DFT results

Au
functional: LAK
elastic stiffness constant C44: 16.11 GPa
VRH Poisson's ratio: 0.444
isotropic aggregate VP: 2.615 km s⁻¹
polycrystalline shear wave velocity: 0.830 km s⁻¹
ΘD (elastic): 104.9 K
observed: C44 = 42 GPa (cubic, single crystal, 296.5 K), Poisson's ratio = 0.42 (fcc, as drawn), longitudinal speed of sound = 3240 m/s (293 K, hard-drawn), transverse speed of sound = 1200 m/s (293 K, hard drawn), Debye temperature = 165 K (compiled low-temperature limit)

tetragonal Na4AuTl3 (P-4m2)
functional: PET-OMAD-S (machine-learned potential)
elastic stiffness constant C44: 20.84 GPa

tetragonal In3P2Sb (I-4m2)
functional: DFT-PBEsol
remark: doubtful
elastic stiffness constant C44: 32.60 GPa
VRH Poisson's ratio: 0.309
Vickers hardness HV from an empirical formula: 3.743 GPa
isotropic aggregate VP: 4.162 km s⁻¹
polycrystalline shear wave velocity: 2.189 km s⁻¹
ΘD (elastic): 239.3 K

trigonal LaSbIn2O6 (P-3m1)
functional: MACE-MPA-0+D3(BJ) (machine-learned potential)
elastic stiffness constant C44: 56.29 GPa
VRH Poisson's ratio: 0.330
isotropic aggregate VP: 5.385 km s⁻¹
polycrystalline shear wave velocity: 2.716 km s⁻¹
ΘD (elastic): 365.8 K

Ti7V (P-6m2)
functional: GFN1-xTB (tight binding)
elastic stiffness constant C44: 45.24 GPa
VRH Poisson's ratio: 0.328
isotropic aggregate VP: 6.781 km s⁻¹
polycrystalline shear wave velocity: 3.431 km s⁻¹
ΘD (elastic): 441.6 K

cubic MoOs2Al (Fm-3m)
functional: DFT-PBEsol
elastic stiffness constant C44: 148.0 GPa
VRH Poisson's ratio: 0.318
isotropic aggregate VP: 5.592 km s⁻¹
polycrystalline shear wave velocity: 2.889 km s⁻¹
ΘD (elastic): 398.2 K

Ba2GaSbO6 (P4/mmm)
functional: MACE-MPA-0 (machine-learned potential)
elastic stiffness constant C44: 86.54 GPa
VRH Poisson's ratio: 0.239
isotropic aggregate VP: 5.779 km s⁻¹
polycrystalline shear wave velocity: 3.386 km s⁻¹
ΘD (elastic): 465.1 K

tetragonal Sn2SSe (P4/mmm)
functional: DFT-PBE
elastic stiffness constant C44: 18.90 GPa